Compound	Symmetry	Case	experimental value	Theory	Remark	Result
Ag2InSnSb2	R3m	-	-	DFT-HSE06	-	lowest optical phonon at the zone centre (negative if imaginary) 31.94 cm⁻¹
CdMg2S2Se	Imm2	-	-	DFT-PBEsol	-	bulk modulus 55 GPa
SiP	C2/m	under uniaxial strain of +1.5% in the [010] direction	unstrained SiP (Cmc21): volume 20.64 Å³/atom (293 K, diffraction)	r2SCAN+D3(BJ)	-	volume 20.5 Å³ per atom
Y2Zr2O7	C2/m	-	-	DFT-r2SCAN	-	lattice constant a 6.941 Å; lattice constant b 9.440 Å; lattice constant c 5.564 Å; density 4.367 g/cm³; mean distance to the nearest neighbour 2.026 Å; β of the conventional cell 99.83 °
CsSbTe2	R3m	-	-	DFT-HSE06	-	calculated smallest direct gap 1.661 eV
Ca3CuSn2	P4/mmm	-	-	DFT-PBEsol	-	lowest optical phonon at the zone centre (negative if imaginary) 58.10 cm⁻¹
Hf2V3Ni	R-3m	-	-	DFT-r2SCAN	-	energy of formation -0.17 eV per atom
K2Pt3Se4	Fmmm	-	-	DFT-HSE06	-	density 6.683 g/cm³; mean distance to the nearest neighbour 2.720 Å; lattice constant a 6.550 Å; lattice constant b 11.32 Å; lattice constant c 13.12 Å; mean distance from the K site to its 15 nearest neighbours 3.759 Å
Ca4Fe	Pm-3m	-	-	HISS	-	volume 38.6 Å³ per atom
Si3Ge5	R3m	-	-	vdW-DF-C09	-	energy of formation 0.02 eV per atom
MgHgS2	R-3m	-	-	r2SCAN+D3(BJ)	-	hole mass (harmonic mean over directions) 1.092 m_e
Ba3MgO	Pm-3m	-	-	DFT-r2SCAN	-	calculated band gap 0.00 eV
TaZnAg	P4/nmm	-	-	DFT-HSE06	doubtful: it includes the strain energy of another functional's geometry	energy of formation 0.01 eV per atom
Zn2SiO4 phase II	-	under 9 GPa pressure	Zn2SiO4 (R-3) at ambient pressure: volume 12.52 Å³/atom (diffraction)	r2SCAN+D3(BJ)-ATM	-	volume 10.6 Å³ per atom
SiC3	P31m	-	-	DFT (LDA)	-	energy of formation 0.29 eV per atom
Ba2Ag2S2Se	C2/m	(001)-plane biaxial strain: +1.5%	-	DSH	-	calculated band gap 2.54 eV
Hf2ZrGa3Al6	Fmmm	-	-	HISS	-	density of states within about 0.4 eV of the Fermi level 0.231 states/eV per atom; energy of mixing from HfGaAl2 and ZrGaAl2 in the I4/mmm structure -0.1 meV/atom
Li3CeBi2	P-3m1	-	-	PET-OMat-S (machine-learned potential)	without LO-TO splitting	top optical phonon 345 cm⁻¹
Sr3Hf2PbO9	P-3m1	-	-	DFT (LDA)	-	volume 13.8 Å³ per atom
MgZn2S2Se	I-4m2	-	-	DFT-HSE06	-	calculated band gap 3.19 eV
Ag7Sn	Fm-3m	-	-	DFT-HSE06	-	calculated band gap 0.00 eV
Ca2MgO3	P-3m1	-	-	AK13	-	mean electron mass 0.89 electron masses
Ga4Se3S	P63mc	+2.4% biaxial strain in the (0001) plane	-	HSE06+D3(BJ)	-	volume 23.7 Å³ per atom
MgTlAsCl6	P312	same cell size and shape as MgTlSbCl6	-	mBJ	-	calculated smallest direct gap 3.901 eV